DFT results

With the Hubbard-I limit (on PBEsol, with multiplets scaled to measurement), we obtain for PrBr2Cl in P21/m a f-ion oxidation state (Hubbard-I) of 3 and an energy to transfer an electron from the valence band to the f shell (Hubbard-I) of 4.0 eV.
Calculations on monazite-type neodymium arsenate with the Hubbard-I limit (on PBEsol, with multiplets scaled to measurement) yield a f-ion oxidation state (Hubbard-I) of 3 and an energy to transfer an electron from the valence band to the f shell (Hubbard-I) of 5.6 eV.